Computed values

r2SCAN meta-GGA gives trigonal BaCu2Ge2Y (P-3m1, No. 164) an a-axis lattice constant of 4.347 Å, a cell length c of 8.129 Å, a theoretical density of 6.223 g/cm3 and an average nearest-neighbor distance ⟨d_NN⟩ of 2.745 Å.

DFT (PBEsol) gives orthorhombic Al2Fe3Hf (Cmmm, No. 65) an a-axis lattice constant of 4.128 Å, a unit cell dimension b of 12.35 Å, a cell length c of 2.993 Å, a theoretical density of 8.709 g/cm3, an average nearest-neighbor distance ⟨d_NN⟩ of 2.488 Å and a mean separation ⟨d⟩ between hafnium and its 8 closest neighbors of 2.594 Å.

DFT (PBEsol) gives CoNiTe2O2 (P4mm) an a-axis lattice constant of 3.695 Å, a cell length c of 7.617 Å, a theoretical density of 6.465 g/cm3, an average nearest-neighbor distance ⟨d_NN⟩ of 2.090 Å, a minimum first-shell coordination distance d_min of Ni of 1.908 Å and a maximum first-shell Ni–neighbour separation r_max of 1.908 Å.

r²SCAN+D3(BJ) predicts that trigonal HfS2SnTe2 (P3m1, No. 156) has an a-axis lattice constant of 3.835 Å, a cell length c of 12.91 Å, a theoretical density of 6.227 g/cm3, an average nearest-neighbor distance ⟨d_NN⟩ of 2.689 Å, a minimum first-shell coordination distance d_min of S of 2.551 Å and a maximum first-shell S–neighbour separation r_max of 2.631 Å.

r2SCAN meta-GGA predicts that rhombohedral N3WY (R3c, No. 161) has an a-axis lattice constant of 5.544 Å, a cell length c of 13.78 Å, a theoretical density of 8.552 g/cm3, an average nearest-neighbor distance ⟨d_NN⟩ of 1.971 Å, a minimum first-shell coordination distance d_min of N of 1.875 Å and a maximum first-shell N–neighbour separation r_max of 1.875 Å.

rev-vdW-DF2 predicts that orthorhombic SSeSi (Cmmm, No. 65) (at p = 4 GPa) has an a-axis lattice constant of 7.547 Å, a unit cell dimension b of 9.713 Å, a cell length c of 3.463 Å, a theoretical density of 3.640 g/cm3, an average nearest-neighbor distance ⟨d_NN⟩ of 2.188 Å and a minimum first-shell coordination distance d_min of Si of 2.137 Å. As measured, SSeSi (phase not stated) at ambient pressure has a density of 2.67 g/cm³ (orthorhombic, shock-synthesised, X-ray density).

r2SCAN meta-GGA gives orthorhombic PtSn3Sr (Fmm2, No. 42) an a-axis lattice constant of 6.844 Å, a unit cell dimension b of 6.887 Å, a cell length c of 11.14 Å, a theoretical density of 8.079 g/cm3, an average nearest-neighbor distance ⟨d_NN⟩ of 2.821 Å and a mean separation ⟨d⟩ between platinum and its 5 closest neighbors of 2.663 Å.

DFT (PBEsol) predicts that rhombohedral ordered Mg0.75Zn0.25Se (R-3m, No. 166) has an a-axis lattice constant of 3.822 Å, a cell length c of 37.45 Å, a theoretical density of 4.775 g/cm3 and an average nearest-neighbor distance ⟨d_NN⟩ of 2.691 Å.

HSE06 hybrid DFT gives rhombohedral Mg2S3Te2Zn3 (R3m, No. 160) (-1% [1-100] uniaxial strain) an a-axis lattice constant of 4.100 Å, a cell length c of 50.24 Å, a theoretical density of 4.032 g/cm3, an average nearest-neighbor distance ⟨d_NN⟩ of 2.441 Å, a minimum first-shell coordination distance d_min of Mg of 2.469 Å and a maximum first-shell Mg–neighbour separation r_max of 2.475 Å.

r2SCAN meta-GGA gives orthorhombic AlAsInP (Pmm2, No. 25) an a-axis lattice constant of 4.070 Å, a unit cell dimension b of 4.097 Å, a cell length c of 5.793 Å, a theoretical density of 4.258 g/cm3 and an average nearest-neighbor distance ⟨d_NN⟩ of 2.455 Å.

r2SCAN meta-GGA gives rhombohedral CoNiSn4 (R-3m, No. 166) an a-axis lattice constant of 4.361 Å, a cell length c of 21.42 Å, a theoretical density of 8.366 g/cm3 and an average nearest-neighbor distance ⟨d_NN⟩ of 2.657 Å.

r2SCAN meta-GGA predicts that MgCd2O3 (P-3m1) has an a-axis lattice constant of 3.202 Å, a cell length c of 8.027 Å, a theoretical density of 6.923 g/cm3 and an average nearest-neighbor distance ⟨d_NN⟩ of 2.249 Å.

r2SCAN meta-GGA predicts that SrPdSi3 (I4mm) has an a-axis lattice constant of 4.312 Å, a cell length c of 10.00 Å, a theoretical density of 4.969 g/cm3 and an average nearest-neighbor distance ⟨d_NN⟩ of 2.611 Å. As measured, it has a = 4.296 Å (X-ray powder diffraction).

r2SCAN meta-GGA gives monoclinic Au4PdSn (C2/m, No. 12) (under biaxial strain of +0.75% in the (010) plane) an a-axis lattice constant of 9.702 Å, a unit cell dimension b of 4.136 Å, a cell length c of 5.704 Å, a theoretical density of 15.65 g/cm3, an average nearest-neighbor distance ⟨d_NN⟩ of 2.819 Å and a minimum first-shell coordination distance d_min of Pd of 2.852 Å.

rVV10 predicts that orthorhombic FNO (P2_12_12_1, No. 19) (at p = 3 GPa) has an a-axis lattice constant of 4.138 Å, a unit cell dimension b of 3.473 Å, a cell length c of 9.532 Å, a theoretical density of 2.376 g/cm3 and a relative volume change of -15.53 %. In the lab, FNO (solid) at ambient pressure shows a density of 1.719 g/cm³.

HSE06 hybrid DFT gives LaNbS4 (C2/c) an a-axis lattice constant of 8.137 Å, a unit cell dimension b of 13.83 Å, a cell length c of 6.186 Å, a theoretical density of 4.260 g/cm3, an average nearest-neighbor distance ⟨d_NN⟩ of 2.450 Å and a conventional-cell β of 126.2 deg.